SrLaGaO₄ (space group Imm2), neutral Sr vacancy (V_Sr), in-plane strain: -1.5% biaxial, plane: (100), cell size: 35 atoms, μi = μi(pure element) by PBEsol -> defect formation energy 8.51 eV
Fe2Co3Ni3 (space group P-4m2) by PBE -> density of states within about 0.4 eV of the Fermi level 0.883 states/eV per atom, spin polarisation near the Fermi level -52.32 %, largest spin moment on one atom 2.759 μB
zinc-blende ZnSe (space group F-43m) by PET-OMat-S (machine-learned potential) -> volume 23.6 Å³ per atom [experimental value: volume = 22.55 Å³/atom (diffraction)]
theta-TaN (space group P-6m2), neutral H interstitial, 36-atom cell, N-rich by PBEsol -> defect formation energy 1.01 eV
In3TeSeS (space group P3m1), (11-20) surface, 6.2 Å film by PBEsol -> work function 4.37 eV
HfNBr (space group Pmmn), free-standing 2D crystal, 2 ML by optB88-vdW -> electron affinity 4.15 eV
delafossite PdCoO₂ by PBEsol -> mean Fermi velocity 5.238 10⁵ m/s
(1 0 0)-oriented RbO surface (space group Immm), 6.2 Å slab by r2SCAN -> calculated band gap 1.28 eV